Computed values

monoclinic SnF4 in C2/c was studied in HSE06+D3, where its calculated minimum vertical band gap equals 4.854 eV and its directionally averaged hole effective mass (harmonic mean) equals 1.728 m0.
Ba4CaTe5 in R-3m (+3% biaxial strain in the (0001) plane) was studied in mBJ, where its calculated minimum vertical band gap equals 2.619 eV.
Within HLE16, tetragonal TlCs2Cl5 in I4mm is found to have a calculated minimum vertical band gap of 2.868 eV.
Within evGW@r2SCAN, tetragonal TlKCl4 in I41/a ((100) plane strained biaxially by +1.5%) is found to have a calculated minimum vertical band gap of 6.073 eV.
NS2 in P42nm (at 4 GPa) was studied in TASK, where its calculated minimum vertical band gap equals 1.673 eV.
Within r2SCANh, tetragonal ordered Ca3Sn0.5Si0.5O in P4/mmm ((110) plane strained biaxially by -1.2%) is found to have a calculated minimum vertical band gap of 0.433 eV.
Within TM, rhombohedral MgSbSe3 in R-3 is found to have a calculated minimum vertical band gap of 1.407 eV.
cubic NbAlPb2O6 in Fm-3m (-1.2% [110] uniaxial strain) was studied in hybrid DFT (HSE06), where its calculated minimum vertical band gap equals 3.702 eV, its directionally averaged hole effective mass (harmonic mean) equals 0.415 m0, its elastic strain energy equals 1.547 meV atom⁻¹ and its uniaxial stress (tension positive) equals -3.226 GPa.
Within DD-r2SCANH, rhombohedral C3I3N3 in R-3c (under 3 GPa) is found to have a calculated minimum vertical band gap of 3.987 eV.
tetragonal ordered Ba0.5Sr0.5TiO3 in P4/mmm ((001) plane strained biaxially by +1.6%, remaining dimensions unchanged) was studied in TPSS, where its calculated minimum vertical band gap equals 2.037 eV. In experiments on Ba0.5Sr0.5TiO3 (alloy, Pm-3m), the smallest direct gap is 3.96 eV (film, optical transmittance).
orthorhombic ordered PbS0.2Se0.8 in Immm was studied in N12-SX, where its calculated minimum vertical band gap equals 0.906 eV.
Within DD-PBE0, B2PAs in R3m is found to have a calculated minimum vertical band gap of 3.520 eV.
Within DFT (r2SCAN), orthorhombic Zn5Mg2O7 in Imm2 (Imm2-ordered, unlike-pair fraction 43%) is found to have a calculated minimum vertical band gap of 1.680 eV.
Within DFT-PBEsol, rhombohedral Sc2GeO4 in R-3m (under 3 GPa) is found to have a calculated minimum vertical band gap of 2.138 eV.
rhombohedral YRbO2 in R-3m (+2.25% shear, axes [11-20] and [1-100]) was studied in DFT-PBEsol, where its calculated minimum vertical band gap equals 3.675 eV.
Within PBEsol0, orthorhombic SnAg2MgS4 in I222 is found to have a calculated minimum vertical band gap of 3.382 eV.
Within rev-vdW-DF2, RhSBr in P3m1 is found to have a calculated minimum vertical band gap of 1.212 eV.
tetragonal AlNa3F6 in I4/mmm was studied in evGW0@PBEsol, where its calculated minimum vertical band gap equals 10.18 eV.
trigonal Cu2Mg2Ba3As4 in P-3m1 was studied in PBE0, where its calculated minimum vertical band gap equals 1.893 eV.
rhombohedral Al4Sc2InN7 in R3m ((0001) plane strained biaxially by +2%) was studied in hybrid DFT (HSE06), where its calculated minimum vertical band gap equals 2.717 eV.
Within hybrid DFT (HSE06), monoclinic HgAg2SiS3Te in Cm ((010) plane strained biaxially by +2%) is found to have a calculated minimum vertical band gap of 1.284 eV, an elastic strain energy of 4.954 meV atom⁻¹ and a half-trace of the in-plane stress tensor (compression negative) of 1.679 GPa.
Within LAK, rhombohedral Hf2BiKO6 in R3 is found to have a calculated minimum vertical band gap of 4.146 eV.
Within HSE06+D3, monoclinic C5H11NO5 in Cc (under 6 GPa) is found to have a calculated minimum vertical band gap of 6.697 eV.
Within hybrid DFT (HSE06), monoclinic TlSeO2F in P21/m (same cell size and shape as KSeO2F) is found to have a calculated minimum vertical band gap of 3.606 eV.
trigonal ordered Cd0.875Hg0.125S0.75Se0.25 in P3m1 was studied in DFT (r2SCAN), where its calculated minimum vertical band gap equals 0.689 eV.
Within DFT (r2SCAN), rhombohedral SnMg3SeTe3 in R3m is found to have a calculated minimum vertical band gap of 1.447 eV.
Within hybrid DFT (HSE06), tetragonal TaCuF6 in P42/mcm is found to have a calculated minimum vertical band gap of 3.800 eV, a Hill-averaged shear modulus GH of 5.76 GPa, an E_VRH of 16.37 GPa, a C11 of 61.58 GPa, a C12 of 22.46 GPa and a C13 of 22.96 GPa.
Within HSE06+D3, hexagonal AsCl5 in P63/mmc (same cell size and shape as SbCl5) is found to have a calculated minimum vertical band gap of 2.894 eV.
C14H16Sb2S6 in P-1 (at 4 GPa) was studied in HSE06+D3(BJ), where its calculated minimum vertical band gap equals 1.065 eV.
Within GFN1-xTB (tight binding), hexagonal diamond Si in P63/mmc (+1.5% shear, axes [0001] and [1-100]) is found to have a calculated minimum vertical band gap of 0.856 eV. In the lab, Si (Fd-3m) shows a smallest direct gap of 3.35 eV (298 K, unstrained, E0' transition at zone centre).
Tl2SrZn2S4 in C2/m was studied in hybrid DFT (HSE06), where its calculated minimum vertical band gap equals 2.710 eV.
chalcopyrite AlAgSe2 (+1.6% [110] uniaxial strain) was studied in hybrid DFT (HSE06), where its calculated minimum vertical band gap equals 2.339 eV, its median energy of optical excitations equals 6.592 eV, its elastic strain energy equals 1.020 meV atom⁻¹ and its uniaxial stress (tension positive) equals 0.839 GPa. In experiments on unstrained AlAgSe2 (chalcopyrite, I-42d), the band gap is 2.55 eV.